Calculated properties

cubic BN (-2.4% biaxial strain in the (001) plane) was studied in HSEsol, where its calculated smallest direct gap equals 10.49 eV. Measurements on BN (hexagonal (layered), P63/mmc) find a smallest direct gap of 6.42 eV (film, 300 K, photocurrent excitation spectroscopy).
KAuBrI (R3m) (at 1.5 GPa) was studied in DFT-PBEsol (remark: doubtful: the gap is so narrow that the bands may be crossed or inverted), where its calculated smallest direct gap equals 0.075 eV.
Within PBE+D3, LaCuSTe (P21/c, no. 14) is found to have a calculated smallest direct gap of 0.394 eV.
Within GW (G0W0@PBEsol), BAlN2 (P-4m2) (-1.5% biaxial strain in the (001) plane, other dimensions held) is found to have a calculated smallest direct gap of 4.613 eV.